Hf6TiC7 (hafnium titanium carbide) [#166] was studied in r2SCAN, where its theoretical VBM–CBM gap equals 0.0 eV. Mn2Fe2PdNi3 intermetallic [#47] was studied in PBE, where its total magnetic moment per atom equals 1.8 μB per atom. W2TeO9 [#65] was studied in PBEsol (remark: doubtful), where its hole effective mass m_h* harmonically averaged over directions equals 1.668 m_e. Ni12HgAl3 intermetallic [#123] was studied in PBEsol, where its DOS near E_F (about ±0.4 eV) equals 0.977 states/eV per atom, its spin polarisation in the vicinity of the Fermi level equals -34.96 % and its maximum local spin moment equals 0.324 Bohr magnetons. Experimentally, MgZnO2 (alloy, P63mc) has a band gap of 4.5 eV (film). Within HSEsol, MgZnO2 (magnesium zinc oxide) [#166] (+2% strain along the [0001] axis, no transverse cell relaxation) is found to have a theoretical smallest direct gap of 3.827 eV. Zn2SeTe [P-4m2] was studied in PBE+D4, where its lowest ω_opt(Γ) (< 0 if imaginary) equals 52.19 cm⁻¹. When ScPt (Pm-3m) is measured, the Debye temperature is 227 K (CsCl type, calorimetric, extrapolated to 0 K). B2 ScPt [Pm-3m] was studied in r2SCAN, where its single-crystal elastic constant C44 equals 55.30 GPa, its Poisson's ratio (Voigt–Reuss–Hill average) equals 0.366, its aggregate compressional wave velocity V_P equals 4.345 km/s, its polycrystalline transverse sound velocity equals 1.998 km/s and its Debye temperature from elastic wave velocities equals 256.8 K. InAlP2 (indium aluminum phosphide) [#46] was studied in PET-OMat-S (machine-learned potential), where its energy per atom referenced to the P-4m2 atomic arrangement equals 7.912 meV per atom. Within GFN1-xTB (tight binding), NbW2MoS8 (niobium tungsten molybdenum sulfide) [#25] (biaxial ε_∥ = +2%, (010) plane) is found to have a DOS near E_F (about ±0.4 eV) of 0.312 states/eV per atom, an energy difference ΔE with respect to the unstrained lattice of 8.345 meV per atom and a mean biaxial stress (tension positive) of 3.587 GPa. Within TPSS, perovskite-type Mn4C [Pm-3m] (-1% biaxial strain in the (111) plane) (remark: doubtful) is found to have a total magnetic moment per atom of 0.0 μB per atom. Within PBE, Ba2ZrTiO6 (barium zirconium titanium oxide) [#25] (remark: doubtful) is found to have a hole effective mass m_h* harmonically averaged over directions of 1.223 m_e. Within PBEsol, TaV3O8 (tantalum vanadium oxide) [#65] (remark: doubtful: it includes the strain energy of another functional's geometry) is found to have an E_form of -2.6 eV/atom.